Within DFT-PBE, L12 Ag3Au (on the lattice of Ag3In) is found to have an elastic stiffness coefficient c44 of 29.14 GPa, a Voigt-Reuss-Hill Poisson ratio ν_VRH of 0.361, a polycrystalline P-wave velocity of 2.912 km s⁻¹, a transverse sound velocity v_t of the polycrystalline aggregate of 1.359 km s⁻¹ and a Debye temperature from elastic wave velocities of 170.7 K.

Au6CdZrSe6 in R3 was studied in PET-MAD-S 1.6 (machine-learned potential), where its elastic stiffness coefficient c44 equals 18.90 GPa, its Voigt-Reuss-Hill Poisson ratio ν_VRH equals 0.290, its polycrystalline P-wave velocity equals 2.415 km s⁻¹, its transverse sound velocity v_t of the polycrystalline aggregate equals 1.314 km s⁻¹ and its Debye temperature from elastic wave velocities equals 148.5 K.

B2 NiGa in Pm-3m, no. 221 was studied in DFT-PBE, where its elastic stiffness coefficient c44 equals 79.67 GPa and its Voigt-Reuss-Hill Poisson ratio ν_VRH equals 0.375.

ordered HfS1.75Se0.25 in R3m, no. 160 was studied in MACE-MPA-0 (machine-learned potential), where its elastic stiffness coefficient c44 equals 25.05 GPa.

Within MACE-MPA-0 (machine-learned potential), Mn2Ir3Au3 in P-4m2 is found to have an elastic stiffness coefficient c44 of 77.52 GPa.

Li3Ru3PdO8 in R-3m, no. 166 was studied in PET-OMat-S (machine-learned potential), where its elastic stiffness coefficient c44 equals 22.19 GPa, its Voigt-Reuss-Hill Poisson ratio ν_VRH equals 0.390, its polycrystalline P-wave velocity equals 4.718 km s⁻¹, its transverse sound velocity v_t of the polycrystalline aggregate equals 2.001 km s⁻¹ and its Debye temperature from elastic wave velocities equals 308.8 K.

Within SevenNet-l3i5+D3(BJ) (machine-learned potential), HgMgSe2 in P63mc is found to have an elastic stiffness coefficient c44 of 10.77 GPa, a Voigt-Reuss-Hill Poisson ratio ν_VRH of 0.367, a polycrystalline P-wave velocity of 3.316 km s⁻¹, a transverse sound velocity v_t of the polycrystalline aggregate of 1.518 km s⁻¹ and a Debye temperature from elastic wave velocities of 168.0 K.

Within DFT-PBE, ordered GaP0.5Sb0.5 in P-4m2, no. 115 is found to have an elastic stiffness coefficient c44 of 44.59 GPa.

ordered CdS0.2Se0.8 in R3m, no. 160 was studied in MACE-MPA-0 (machine-learned potential), where its elastic stiffness coefficient c44 equals 11.08 GPa, its Voigt-Reuss-Hill Poisson ratio ν_VRH equals 0.357, its polycrystalline P-wave velocity equals 3.354 km s⁻¹, its transverse sound velocity v_t of the polycrystalline aggregate equals 1.581 km s⁻¹ and its Debye temperature from elastic wave velocities equals 171.6 K.

Within EAM (force field), Ti2MoCo in P4/mmm, no. 123 is found to have an elastic stiffness coefficient c44 of 89.22 GPa, a Voigt-Reuss-Hill Poisson ratio ν_VRH of 0.321, a polycrystalline P-wave velocity of 5.731 km s⁻¹, a transverse sound velocity v_t of the polycrystalline aggregate of 2.941 km s⁻¹ and a Debye temperature from elastic wave velocities of 392.7 K.

Within DFT-PBEsol, Na3Au in Fm-3m, no. 225 is found to have an elastic stiffness coefficient c44 of 16.95 GPa and a Voigt-Reuss-Hill Poisson ratio ν_VRH of 0.347.

BaCdBiF in P4/nmm, no. 129 was studied in PET-MAD-S 1.6 (machine-learned potential) (remark: doubtful: the cell is unstable against strain in DFT), where its elastic stiffness coefficient c44 equals 20.22 GPa.

Within PET-OMat-S (machine-learned potential), PdMnSi in P-62m is found to have an elastic stiffness coefficient c44 of 76.56 GPa, a Voigt-Reuss-Hill Poisson ratio ν_VRH of 0.344, a polycrystalline P-wave velocity of 5.169 km s⁻¹, a transverse sound velocity v_t of the polycrystalline aggregate of 2.519 km s⁻¹ and a Debye temperature from elastic wave velocities of 353.3 K.

Within DFT-PBEsol, wurtzite HgTe in P63mc (on the lattice of CdTe) (remark: doubtful) is found to have an elastic stiffness coefficient c44 of 10.87 GPa, a Voigt-Reuss-Hill Poisson ratio ν_VRH of 0.374, a polycrystalline P-wave velocity of 2.803 km s⁻¹, a transverse sound velocity v_t of the polycrystalline aggregate of 1.258 km s⁻¹ and a Debye temperature from elastic wave velocities of 130.6 K. As measured, unstrained HgTe (F-43m) has a Poisson's ratio of 0.344 (isotropic average of measured elastic constants), a longitudinal speed of sound of 2.76 km/s (298 K) and a Debye temperature of 141.5 K.

Within DFT-PBE, Ta in Im-3m, no. 229 is found to have an elastic stiffness coefficient c44 of 76.36 GPa, a Voigt-Reuss-Hill Poisson ratio ν_VRH of 0.350, a polycrystalline P-wave velocity of 4.153 km s⁻¹, a transverse sound velocity v_t of the polycrystalline aggregate of 1.994 km s⁻¹ and a Debye temperature from elastic wave velocities of 253.4 K. Measurements on Ta (Im-3m) find a C44 of 81.8 GPa (bcc, single crystal, 300 K, adiabatic), a Poisson's ratio of 0.35 (annealed), a longitudinal speed of sound of 4.1 km/s (polycrystal, 293 K), a transverse speed of sound of 2.066 km/s (cubic, 0 K) and a Debye temperature of 240 K (low-temperature value).

Within PET-OMat-S (machine-learned potential), AgIn4 in I4/mmm (remark: doubtful: it relaxed to a cell whose proportions differ from the given one's by over 8%) is found to have an elastic stiffness coefficient c44 of 2.66 GPa.

ScBN2 in P3m1, no. 156 (at 5 GPa) was studied in DFT-PBEsol, where its elastic stiffness coefficient c44 equals -133.4 GPa.

Cu2SnBi in P-6m2, no. 187 was studied in PET-OMat-S (machine-learned potential), where its elastic stiffness coefficient c44 equals 35.02 GPa, its Voigt-Reuss-Hill Poisson ratio ν_VRH equals 0.331, its polycrystalline P-wave velocity equals 3.456 km s⁻¹, its transverse sound velocity v_t of the polycrystalline aggregate equals 1.736 km s⁻¹ and its Debye temperature from elastic wave velocities equals 211.6 K.

Within SevenNet-l3i5 (machine-learned potential), PbNi3SnS2 in R-3m, no. 166 is found to have an elastic stiffness coefficient c44 of 27.60 GPa.

ordered In0.5Ga0.5Sb in P3m1, no. 156 was studied in DFT (LDA) (remark: doubtful), where its elastic stiffness coefficient c44 equals 20.91 GPa, its Voigt-Reuss-Hill Poisson ratio ν_VRH equals 0.287, its H_V (empirical estimate) equals 3.728 GPa, its polycrystalline P-wave velocity equals 3.802 km s⁻¹, its transverse sound velocity v_t of the polycrystalline aggregate equals 2.077 km s⁻¹ and its Debye temperature from elastic wave velocities equals 219.4 K.

PtPbSTe in R3m, no. 160 was studied in MACE-MPA-0 (machine-learned potential), where its elastic stiffness coefficient c44 equals 8.70 GPa, its Voigt-Reuss-Hill Poisson ratio ν_VRH equals 0.420, its polycrystalline P-wave velocity equals 2.673 km s⁻¹, its transverse sound velocity v_t of the polycrystalline aggregate equals 0.995 km s⁻¹ and its Debye temperature from elastic wave velocities equals 116.0 K.

BaPbSn2O6 in P4/mmm was studied in MACE-MPA-0 (machine-learned potential), where its elastic stiffness coefficient c44 equals 77.47 GPa.

Within MACE-MPA-0 (machine-learned potential), TaGe2Sb in R3m, no. 160 (remark: doubtful: it relaxed to a cell whose proportions differ from the given one's by over 8%) is found to have an elastic stiffness coefficient c44 of 7.72 GPa.

Within DFT-PBE, L12 NbRu3 is found to have an elastic stiffness coefficient c44 of 171.4 GPa, a Voigt-Reuss-Hill Poisson ratio ν_VRH of 0.292, a polycrystalline P-wave velocity of 6.340 km s⁻¹, a transverse sound velocity v_t of the polycrystalline aggregate of 3.436 km s⁻¹ and a Debye temperature from elastic wave velocities of 465.1 K.

Within PET-OMat-S (machine-learned potential), RhCo2Ni in P4/mmm, no. 123 is found to have an elastic stiffness coefficient c44 of 139.1 GPa, a Voigt-Reuss-Hill Poisson ratio ν_VRH of 0.184, a polycrystalline P-wave velocity of 5.076 km s⁻¹, a transverse sound velocity v_t of the polycrystalline aggregate of 3.157 km s⁻¹ and a Debye temperature from elastic wave velocities of 455.7 K.

MnTi2SnO6 in R3, no. 146 was studied in CHGNet 0.3.0 (machine-learned potential), where its elastic stiffness coefficient c44 equals 30.97 GPa, its Voigt-Reuss-Hill Poisson ratio ν_VRH equals 0.342, its polycrystalline P-wave velocity equals 5.708 km s⁻¹, its transverse sound velocity v_t of the polycrystalline aggregate equals 2.799 km s⁻¹ and its Debye temperature from elastic wave velocities equals 410.4 K.

Ti2CSi in R-3m was studied in PET-MAD-S 1.6 (machine-learned potential), where its elastic stiffness coefficient c44 equals 109.5 GPa, its Voigt-Reuss-Hill Poisson ratio ν_VRH equals 0.210, its polycrystalline P-wave velocity equals 8.117 km s⁻¹, its transverse sound velocity v_t of the polycrystalline aggregate equals 4.919 km s⁻¹ and its Debye temperature from elastic wave velocities equals 687.6 K.

MgSnSe2 in P4/mmm, no. 123 was studied in MACE-MPA-0 (machine-learned potential), where its elastic stiffness coefficient c44 equals 16.26 GPa, its Voigt-Reuss-Hill Poisson ratio ν_VRH equals 0.312, its polycrystalline P-wave velocity equals 3.975 km s⁻¹, its transverse sound velocity v_t of the polycrystalline aggregate equals 2.080 km s⁻¹ and its Debye temperature from elastic wave velocities equals 237.8 K.

YbMnO2 in R-3m, no. 166 was studied in PET-OMat-S (machine-learned potential) (remark: not the ground state), where its elastic stiffness coefficient c44 equals 33.81 GPa, its Voigt-Reuss-Hill Poisson ratio ν_VRH equals 0.315, its polycrystalline P-wave velocity equals 4.434 km s⁻¹, its transverse sound velocity v_t of the polycrystalline aggregate equals 2.303 km s⁻¹ and its Debye temperature from elastic wave velocities equals 331.5 K.

Within PET-MAD-S 1.6 (machine-learned potential), Hf2Zn in I4/mmm, no. 139 is found to have an elastic stiffness coefficient c44 of 86.71 GPa, a Voigt-Reuss-Hill Poisson ratio ν_VRH of 0.316, a polycrystalline P-wave velocity of 3.694 km s⁻¹, a transverse sound velocity v_t of the polycrystalline aggregate of 1.916 km s⁻¹ and a Debye temperature from elastic wave velocities of 237.5 K.

Within PET-OMat-S (machine-learned potential), Sn2Pb5Si in P3m1 is found to have an elastic stiffness coefficient c44 of 9.29 GPa.

Within MACE-MPA-0 (machine-learned potential), Ba2SrHf3O9 in P4/mmm is found to have an elastic stiffness coefficient c44 of 87.39 GPa, a Voigt-Reuss-Hill Poisson ratio ν_VRH of 0.248, a polycrystalline P-wave velocity of 6.073 km s⁻¹, a transverse sound velocity v_t of the polycrystalline aggregate of 3.513 km s⁻¹ and a Debye temperature from elastic wave velocities of 474.6 K.